| crystal | symmetry | case | functional | remark | result | experiment |
|---|---|---|---|---|---|---|
| KSbO3 | R-3 | - | DFT-PBEsol | - | theoretical density 4.483 g/cc; mean nearest-neighbour (NN) spacing 2.125 Å; a 5.419 Å; unit-cell parameter c 18.25 Å; K-site bond length averaged over the 6 nearest neighbours 2.728 Å | a = 5.361, c = 18.211 Å (diffraction) |
| antifluorite disodium selenide | - | - | PET-OMat-S (machine-learned potential) | - | mean phonon thermal conductivity κph at a temperature of 300 K 3.424 W/m-K; directionally averaged lattice thermal conductivity at room temperature without isotope scattering 3.458 W/m-K | - |
| GaAlSb2 | P-4m2 | - | DFT (r2SCAN) | - | atomic volume 29 A^3/atom | - |
| AlB2-type zirconium boride | - | +0.5% biaxial strain in the (10-10) plane | optB86b-vdW | - | mean density of states in a window of roughly ±0.2 eV centred on EF 0.104 states/eV per atom; energy relative to the unstrained structure 0.879 meV per atom; mean in-plane stress (negative in compression) 2.912 GPa | - |
| ZrVN | P4/nmm, tetragonal | - | DFT (r2SCAN) | - | electron-phonon resistivity at 300 K 14 uOhm cm | - |
| Hg2TeSe | P-4m2, tetragonal | - | PET-OMAD-S (machine-learned potential) | - | atomic volume 32 A^3/atom | - |
| RhCuAl4 | I422, tetragonal | - | optB88-vdW | - | heat of formation -0.4 eV atom⁻¹ | - |
| merenskyite (palladium ditelluride) | - | +1.6% biaxial strain in the (0001) plane | DFT-PBE | - | atomic volume 26 A^3/atom | unstrained PdTe2 (P-3m1): volume = 23.90 Å³/atom (113 K, diffraction) |
| WMoCSi | Pmm2, orthorhombic | - | DFT-PBEsol | - | heat of formation 0.0 eV atom⁻¹ | - |
| zinc telluride (ZnTe) | F-43m, cubic | -3.6% biaxial strain in the (001) plane | GW (G₀W₀@PBE) | - | calculated band gap Eg 2.3 eV | unstrained ZnTe (F-43m): band gap = 2.3 eV (300 K) |
| B2 cobalt monoaluminide | Pm-3m, cubic | - | DFT (LDA) | without LO-TO splitting | top zone-centre optical mode 349 1/cm | - |
| zinc-blende beryllium monosulfide | - | - | r2SCAN+D3(BJ) | - | calculated band gap Eg 3.6 eV | band gap = 5.5 eV |